Simulation summary

[r2SCAN+rVV10] MnC2O6 (space group P21/c), two-dimensional structure, number of layers: 1: magnetic moment per atom = 0.3 μB/atom
[DFT (LDA)] TiMoN2 (titanium molybdenum nitride) (space group Pmm2): density of states N(E) averaged over approximately E_F ± 0.4 eV = 0.150 states/eV per atom
[DFT-PBEsol] Sr4TeSe3 (space group Pm-3m): electron effective mass = 0.36 m_e
[HSE06@PBE] In2SeS (space group P-6m2): calculated max. energy gap near E_F = 1.102 eV, calculated energy gap between occupied and unoccupied states = 1.102 eV
[DFT-PBEsol] AgReO4 (space group I41/a): direction-averaged optical dielectric constant = 5.334, direction-averaged n(0) = 2.310
[DFT-PBE] Co3Ni3P4 (cobalt nickel phosphide) (space group Pmm2) (remark: doubtful): density of states N(E) averaged over approximately E_F ± 0.4 eV = 0.419 states/eV per atom
[DFT-PBEsol] GaAlPSb (space group R3m), (11-20) surface, 4.1 Å film: ionization potential = 5.4 eV
[DFT-HSE06] ScGaAl2O6 (scandium gallium aluminum oxide) (space group R3), neutral O vacancy (site 1 of 2), 40-atom simulation cell: calculated energy gap between occupied and unoccupied states = 3.272 eV
[PET-OMAD-S (machine-learned potential)] Ta4WC5 (tantalum tungsten carbide) (space group I4/m), (100) surface plane, film 3.5 angstroms in thickness: surface energy σ = 2.5 J/m²
[DFT-PBE] GeSi5N8 (space group I-4), Al substituting for Si (site 1 of 2), 1 in 10: a = 6.575 Å, cell length c = 6.609 Å, doped-site bond distance d_avg, averaged over the 4 nearest neighbours = 1.869 Å, relative variation of the volume per atom = 1.560 %
[DFT-PBEsol] tetragonal SrTiO3 (space group I4/mcm): calculated VBM–CBM gap = 1.9 eV; vs lab value: band gap = 3.25 eV (perovskite, single crystal, 8 K, time-gated photoluminescence)
[AM05] GeSb2Se4 (space group R3m), two-dimensional structure, number of layers: 1 (remark: doubtful: it includes the strain energy of another functional's geometry): formation enthalpy = -0.3 eV atom⁻¹
[revTPSS] Pb5S4Se (010) surface (space group Immm), film 5.9 angstroms in thickness: ionization potential = 4.3 eV
[DFT-PBE] zinc germanium nitride (11-20) surface (space group R3m), film 6.4 angstroms in thickness: electron affinity (EA) = 4.9 eV
[rev-vdW-DF2] AuTlI4 (gold thallium iodide) (space group P21/c), two-dimensional structure, layer count 2: ionization potential = 6.0 eV
[PET-OMAD-S+D3(BJ) (machine-learned potential)] Ba2TiSnO6 (barium titanium tin oxide) (space group Amm2), Bi atom occupying a Ti lattice site, substituted fraction x = 1/4: substitution energy = 7.3 eV
[DFT (LDA)] In16O23N (space group P1): maximum site-projected spin moment = 0.546 μ_B
[DFT-PBE] ZrNb intermetallic (space group P21/m), (001) surface plane, film 22.6 angstroms in thickness (remark: doubtful: it includes the strain energy of another functional's geometry): surface energy σ = 1.6 J/m²
[HSE03] monoclinic sodium nickel oxide: calculated VBM–CBM gap = 1.6 eV
[AM05] HfSn2S6 (hafnium tin sulfide), two-dimensional structure: electron effective mass = 0.33 m_e
[DFT-PBE] TaMo intermetallic (space group Cmmm), (100) surface plane, film 9.6 angstroms in thickness: density of states N(E) averaged over approximately E_F ± 0.2 eV = 1.221 states/eV per atom
[DFT-PBEsol] orthorhombic perovskite strontium hafnate (100) surface (space group Pnma), film 5.8 angstroms in thickness: calculated VBM–CBM gap = 3.2 eV; vs lab value: SrHfO3 (Pnma): band gap = 6.1 eV (film, spectroscopic ellipsometry)
[optB86b-vdW] Ru2Al3 intermetallic (space group I4/mmm): density of states N(E) averaged over approximately E_F ± 0.2 eV = 0.267 states/eV per atom
[WC] pentamolybdenum trisilicide (space group P63/mcm): density of states N(E) averaged over approximately E_F ± 0.4 eV = 0.836 states/eV per atom